TiSi2N4 [P6_3/mmc] by HSE -> calculated least direct gap 2.77 eV
lithium copper sulfide Li3CuS2 [I-42d] by HSE -> calculated least direct gap 3.38 eV, density 2.78 g/cm³
Cs2PbO3 [Cmcm] by HSEsol -> calculated least direct gap 3.03 eV, calculated band gap with spin-orbit coupling 3.02 eV, density 6.67 g/cm³, energy above competing phases -52 meV/atom
Y(SeH)Se [Pmn2_1] by HSE -> calculated least direct gap 3.04 eV, calculated band gap with spin-orbit coupling 2.94 eV
CuAl3P2Se2 [P-4m2] by HSE -> calculated least direct gap 1.89 eV
bismuth magnesium oxide Bi2MgO6 [P321] by HSE -> calculated least direct gap 0.54 eV; vs expt.: Bi2MgO6 (P42/mnm): band gap = 1.8 eV (approximate, n-type conducting)
SbTe2 [C2/m] by HSE -> calculated least direct gap 0.58 eV
Rb2TeBrClF4 [P-1] by HSE -> calculated least direct gap 4.79 eV, calculated band gap with spin-orbit coupling 4.64 eV
Cu3AsSe2S2 [C2] by HSE -> calculated least direct gap 0.79 eV, density 5.06 g/cm³, energy above competing phases 5 meV/atom
HgCdZn(SH)S2Cl [P-1] by HSE06+D3 -> calculated least direct gap 2.51 eV, calculated band gap with spin-orbit coupling 2.50 eV, density 4.88 g/cm³, energy above competing phases 41 meV/atom
Bi2Cd3OF10 [P1] by HSE -> calculated least direct gap 5.54 eV
thallium niobium oxide Tl2Nb4O11 [C2/c] by HSE -> calculated least direct gap 3.16 eV, calculated band gap with spin-orbit coupling 3.02 eV
Ba3H2Si2O6 [P-3m1] by HSE -> calculated least direct gap 5.75 eV
Bi2CuB2O7 [P-42_1m] by HSE06+D3 -> calculated least direct gap 2.83 eV, density 7.58 g/cm³, energy above competing phases 50 meV/atom
Cs3K2In(CN2)3 [P1] by r2SCAN+rVV10 -> calculated least direct gap 2.76 eV
ZnGa2Se2S2 [C2] by HSE -> calculated least direct gap 2.74 eV, calculated band gap with spin-orbit coupling 2.68 eV
yttrium hafnium nitride Y2Hf3N6 [C2/m] by HSE -> calculated least direct gap 2.01 eV, density 8.75 g/cm³, energy above competing phases 31 meV/atom
bismuth sulfide Bi2S3 [R-3m] by HSE -> calculated least direct gap 1.28 eV; vs expt.: Bi2S3 (Pnma): smallest direct gap = 1.7 eV (electrodeposited film)
tin vanadium bromide SnV2Br6 [P312] by HSE -> calculated least direct gap 3.26 eV
Zn3Ge7P6 [I-43m] by HSE -> calculated least direct gap 1.32 eV
sodium strontium cobalt nitride NaSr2CoN3 [P2_1/m] by HSE -> calculated least direct gap 1.18 eV
KAlSi2S6 [I4/mcm] by HSE -> calculated least direct gap 4.40 eV
molybdenum selenide MoSe2 [P-6m2] by HSE06+D3 -> calculated least direct gap 2.13 eV, calculated band gap with spin-orbit coupling 1.58 eV, density 6.79 g/cm³, energy above competing phases 52 meV/atom; vs expt.: MoSe2 (2H, P63/mmc): smallest direct gap = 1.69 eV (single crystal, 77 K, A exciton series limit, E perpendicular to c, exciton absorption series); MoSe2 (P-6m2): optical gap = 1.63 eV (film, 1 layer, 8 K, photoluminescence); MoSe2 (hexagonal, P63/mmc): density = 6.9 g/cm³ (298 K)
CsAcSiO4 [Pnma] by HSE -> calculated least direct gap 6.33 eV
Li2PbS2 [P-3m1] by HSE -> calculated least direct gap 2.58 eV, calculated band gap with spin-orbit coupling 2.14 eV
sodium niobium telluride NaNbTe2 [P6_3/mmc] by HSE -> calculated least direct gap 1.15 eV, calculated band gap with spin-orbit coupling 0.73 eV
Ba4Sr2Mg2MnHfMo2O18 [Immm] by r2SCAN+U -> calculated least direct gap 1.79 eV
Ge2As2Te5 [P-3m1] by HSE -> calculated least direct gap 0.60 eV
NaCaScWO6 [P21] by r2SCAN+U -> calculated least direct gap 3.56 eV
GdSn2TaV8O28 [P-1] by r2SCANh -> calculated least direct gap 3.80 eV, density 3.58 g/cm³, energy above competing phases 9 meV/atom
LiAgZnSiO4 [Pc] by HSE -> calculated least direct gap 3.67 eV, calculated band gap with spin-orbit coupling 3.07 eV, density 4.85 g/cm³, energy above competing phases 19 meV/atom
sodium gallium aluminum selenide Na2GaAlSe4 [I-42m] by HSEsol -> calculated least direct gap 3.25 eV, calculated band gap with spin-orbit coupling 3.03 eV, density 4.26 g/cm³, energy above competing phases 9 meV/atom